First-principles data

Au3 Ba1 Si1 in P4/nmm
functional: r2SCAN
V/N: 23 Å^3/atom

In3 Zn2(100) in P4/mbm, 14.4 Å thick
functional: r2SCAN
work function: 4.1 eV

NaCuZrS3 in Cmcm, Co substituting for Cu, 1 in 6
functional: HSE06
substitution energy E_sub: -0.3 eV

Cs2 F6 Tc1 in P-3m1
functional: r2SCAN
V/N: 19 Å^3/atom
experimental value: volume 18.66 Å³/atom (200 K, diffraction)

Cr1 F1 O4 Y1 in C2/m, N_O (site 1 of 3), 1/16 substitution
functional: PBEsol
theoretical HOMO-LUMO gap: 0.644 eV

Co1 Ga1 Ge1(110) in F-43m, 9.8 Å thick
functional: PBEsol
DOS near EF (about ±0.2 eV): 0.680 states/eV per atom

Cd2 S1 Se1 in P-4m2
functional: PBEsol
V/N: 26 Å^3/atom

Al3 As5 In4 P2 in Cm, Sn_As (site 1 of 5), 1/15 substitution
functional: HSE06
substitution energy E_sub: 2.4 eV

Ga6 In2 S1 Se7 in P3m1, As_Se (site 3 of 7), 1/21 substitution
functional: r2SCAN
remark: doubtful: it includes the strain energy of another functional's geometry
substitution energy E_sub: 1.6 eV

TiIrAl2, (100) film, about 8 Å thick, with Ge for the outermost Al
functional: HSE06
theoretical bandgap energy: 0.0 eV

Mn1 Mo1 V2(110) in F-43m, 6.2 Å thick
functional: HSE06
DOS near EF (about ±0.2 eV): 0.768 states/eV per atom

C6 Cd2 N6 Ru1 in P-31m, As_N, 1/18 substitution
functional: PBEsol
remark: doubtful: the cell isn't fully relaxed
substitution energy E_sub: 3.3 eV

Sc6Te2Se in C2/m, (010) surface, 7.6 Å film
functional: PBEsol
DOS near EF (about ±0.2 eV): 1.202 states/eV per atom

Ga6 Pt1 Sr1 in P4/mmm, neutral H_i, calculated in a cell of 32 atoms
functional: r²SCAN+D3(BJ)+SOC
DOS near EF (about ±0.4 eV): 0.263 states/eV per atom

Au1 Sb1 Te2 in Cmmm, neutral Au_i, calculated in a cell of 32 atoms
functional: r2SCAN
DOS near EF (about ±0.4 eV): 0.436 states/eV per atom

Ca1 Cu1 Ge2 Pt1(100) in I-4m2, 4.2 Å thick
functional: HSE06
remark: doubtful: it includes the strain energy of another functional's geometry
specific surface energy: 0.9 J m⁻²

Al1 Mn6 Sn5 Zr1 in P-6m2, Sb_Sn (site 2 of 4), doped with 20% antimony
functional: PBEsol
net spin magnetisation per cell: 12.53 μ_B
maximum site-projected spin moment: 2.237 μ_B

Al2 Co3 Mo1(110) in P4/mmm, 3.9 Å thick
functional: PBEsol+SOC
remark: doubtful
maximum site-projected spin moment: 1.003 μ_B

CaLaAgTe3 in P21/m
functional: r2SCAN
V/N: 32 Å^3/atom

Br6 Tl2 Zr1, slab cut parallel to the (001) plane, ~12 Å thick, indexed on the ordered crystal's axes, outermost Br replaced by Cl
functional: TM
E_vac − E_VBM: 6.6 eV

Ge1 La1 Pt2(001) in Pnma, 8.8 Å thick
functional: r2SCAN
work function: 3.3 eV

Hf3 Te2 in I4/mmm, I_Te, 1/10 substitution
functional: r²SCAN+D3(BJ)
DOS near EF (about ±0.4 eV): 0.502 states/eV per atom

In3 O2 Sr7 in P2/m, Sn_In (next to 2 In and 10 Sr), 1/6 substitution
functional: MS-B86bl
DOS near EF (about ±0.4 eV): 0.336 states/eV per atom

Cd2 Se3 Te1 Zn2 in Pm
functional: RS-DDH
theoretical widest gap in the density of states around EF: 1.713 eV
theoretical HOMO-LUMO gap: 1.713 eV